Computed values

formula & space group & experiment & method & result \\
\hline
Tl$_{3}$PS$_{4}$ & Pnma & a = 8.733, b = 10.849, c = 8.959 Å (diffraction, on the paper's own axes) & revTPSS & lattice constant a 8.826 Å; unit-cell edge length b 10.802 Å; c 9.068 Å \\
cubic Mg$_{2}$Si & - & a = 6.338 Å (antifluorite, 298 K) & LDA & lattice constant a 6.260 Å \\
rhombohedral LaAlO$_{3}$ & R-3c & a = 3.78 Å (perovskite) & rev-vdW-DF2 & lattice constant a 5.381 Å; c 13.123 Å \\
ICl & P21/c & - & r2SCAN-L & lattice constant a 12.392 Å; unit-cell edge length b 4.419 Å; c 11.836 Å; unit-cell angle β 115.09 ° \\
PdIn & Pm-3m & a = 3.25 Å (B2) & r2SCAN & lattice constant a 3.268 Å \\
L21 Ni$_{2}$TaAl & - & a = 5.96 Å & HSEsol & lattice constant a 5.890 Å \\
Ti3O5(OH)2 & C2/m & - & r2SCAN+D4 & lattice constant a 15.855 Å; unit-cell edge length b 3.724 Å; c 9.418 Å; unit-cell angle β 98.49 ° \\
LiCa$_{3}$OsO$_{6}$ & R-3c & a = 9.274, c = 10.78 Å (290 K, diffraction) & r2SCANh & lattice constant a 9.237 Å; c 10.718 Å \\
monoclinic SmPO$_{4}$ & - & b = 6.888 Å (diffraction, on the paper's own axes) & PBE+D3 & lattice constant a 6.366 Å; unit-cell edge length b 6.914 Å; c 8.064 Å; unit-cell angle β 126.07 ° \\
CsBi4Te6 & C2/m & a = 51.92, b = 4.402, c = 14.512 Å (single crystal, 293 K, single-crystal X-ray diffraction, on the paper's own axes) & r2SCAN+rVV10 & lattice constant a 52.026 Å; unit-cell edge length b 4.397 Å; c 14.530 Å; unit-cell angle β 101.23 ° \\
CaZn2 & Imma & a = 4.591, b = 7.337, c = 7.667 Å (on the paper's own axes) & PBE+D3 & lattice constant a 4.516 Å; unit-cell edge length b 7.221 Å; c 7.402 Å \\
CeMoO$_{4}$Cl & Pc & - & B3LYP & lattice constant a 9.723 Å; unit-cell edge length b 5.960 Å; c 7.987 Å; unit-cell angle β 90.01 ° \\
phenakite (Be$_{2}$SiO$_{4}$) & - & a = 12.45, c = 8.23 Å (phenakite) & r2SCAN & lattice constant a 12.458 Å; c 8.237 Å \\
Li2B4O7 & I41cd & a = 9.477, c = 10.286 Å (tetragonal) & r2SCAN & lattice constant a 9.457 Å; c 10.473 Å \\
bcc Ba & - & a = 5.01 Å (bcc, 298 K) & revPBE+D3 & lattice constant a 4.954 Å \\
cubic Laves phase LuFe$_{2}$ & - & a = 7.217 Å (MgCu2 type) & PBEsol & lattice constant a 7.002 Å \\